[PET-OMat-S (machine-learned potential)] In (I41/amd): cell volume per atom = 28.6 Å^3/atom [lab value: In (I4/mmm): volume 25.49 Å³/atom (diffraction)]
[PET-OMat-S (machine-learned potential)] MgCoO2 (P3m1): cell volume per atom = 12.3 Å^3/atom
[r2SCAN] tetragonal GeSc2Se2Te2 (I-4m2), ε_biax = -1.2% in the (001) plane: me* = 0.47 mₑ
[HSE06@PBE] rhombohedral In2GaAlO6 (R3), ε_biax = +1.5% in the (11-20) plane: computed band gap = 3.52 eV
[PBE+U] Rb3Fe2CoF9 (P4/mmm): cell volume per atom = 15.1 Å^3/atom
[PBE] WReO6, 2D form, biaxial in-plane strain ε = +2.4%: mean nearest-neighbour distance = 1.826 angstrom, vertical distance between the top and bottom atoms = 6.238 angstrom, minimum first-shell distance around W = 1.691 angstrom, maximum first-shell bond length around tungsten = 2.002 angstrom
[PBEsol] Pd3Zn3SnGe (Pm), +3.6% biaxial strain in the (001) plane, other dimensions held: mean nearest-neighbour distance = 2.696 angstrom, minimum first-shell distance around Ge = 2.699 angstrom, maximum first-shell bond length around germanium = 3.043 angstrom
[PET-OMat-S (machine-learned potential)] orthorhombic In2GaP3 (Imm2), fixed In2GaAs3 cell: Voigt–Reuss–Hill shear modulus = 31.81 GPa, Young's modulus E in the Hill approximation = 72.37 GPa, Hill-averaged Poisson ratio = 0.138, polycrystalline longitudinal sound velocity = 4.388 km s⁻¹, shear sound speed (polycrystalline) = 2.844 km s⁻¹, elastic Debye temperature θD = 307.3 K
[MACE-MPA-0 (machine-learned potential)] orthorhombic Ge2S3Se (Imm2): formation energy per atom = -0.17 eV atom⁻¹
[HSEsol] HfSSe, sheet, +0.75% biaxial strain in its plane: computed band gap = 1.42 eV
[PET-OMAD-S (machine-learned potential)] tetragonal GaSb2P3 (I-4m2): lowest zone-centre optic mode frequency (negative when imaginary) = -30.05 cm-1
[PBE] alpha-gallium oxide (R-3c) (remark: doubtful: it includes the strain energy of another functional's geometry): total-energy difference E − E_C2/m = 29.27 meV per atom
[PET-MAD-S 1.6 (machine-learned potential)] fluorite-type Al2Cu (Fm-3m): cell volume per atom = 15.9 Å^3/atom [lab value: Al2Cu (I4/mcm): volume 14.96 Å³/atom (diffraction)]
[PBE+D3(BJ)] wurtzite cadmium sulfide (P63mc): cell volume per atom = 25.2 Å^3/atom [lab value: volume 25.12 Å³/atom (diffraction)]
[PET-MAD-S 1.6 (machine-learned potential)] fcc lithium, ε_biax = +2% in the (111) plane: E_strained − E_unstrained = 1.711 meV per atom, mean in-plane normal stress in the tension-positive convention = 0.643 GPa
[PBE] orthorhombic lithium gallate (LiGaO2) (Cmmm): formation energy per atom = -1.99 eV atom⁻¹
[PET-MAD-S 1.6 (machine-learned potential)] hexagonal ZrMoN2 (P-6m2): Voigt–Reuss–Hill shear modulus = 145.1 GPa, Young's modulus E in the Hill approximation = 364.1 GPa, elastic stiffness c11 = 439.3 GPa, elastic stiffness c12 = 180.4 GPa, elastic stiffness c13 = 121.0 GPa, elastic stiffness c33 = 499.8 GPa
[PBEsol] Cd6S3Se2Te (Cm): computed band gap = 0.35 eV
[GFN1-xTB (tight binding)] orthorhombic Al4PAs3 (Pmm2): Voigt–Reuss–Hill shear modulus = 30.48 GPa, Young's modulus E in the Hill approximation = 79.65 GPa, Hill-averaged Poisson ratio = 0.306, HV (empirical estimate) = 4.603 GPa, polycrystalline longitudinal sound velocity = 5.583 km s⁻¹, shear sound speed (polycrystalline) = 2.950 km s⁻¹
[BLYP] Ca2SnO4 (Pbam) (remark: doubtful): mh* (harmonic average over directions) = 2.148 mₑ
[PET-MAD-S 1.6 (machine-learned potential)] rhombohedral Li4NaF5 (R-3m): formation energy per atom = -3.12 eV atom⁻¹
[PBEsol] NbTiMo2 (Fm-3m): elastic Debye temperature θD = 321.8 K
[TPSS] cubic Ti3Zn (Pm-3m) (remark: doubtful): average vF = 1.879 10⁵ m/s
[MACE-MPA-0 (machine-learned potential)] orthorhombic PZT 50/50 (Pb2ZrTiO6) (Pmm2) (remark: doubtful: it relaxed to a cell whose proportions differ from the given one's by over 8%): cell volume per atom = 14.7 Å^3/atom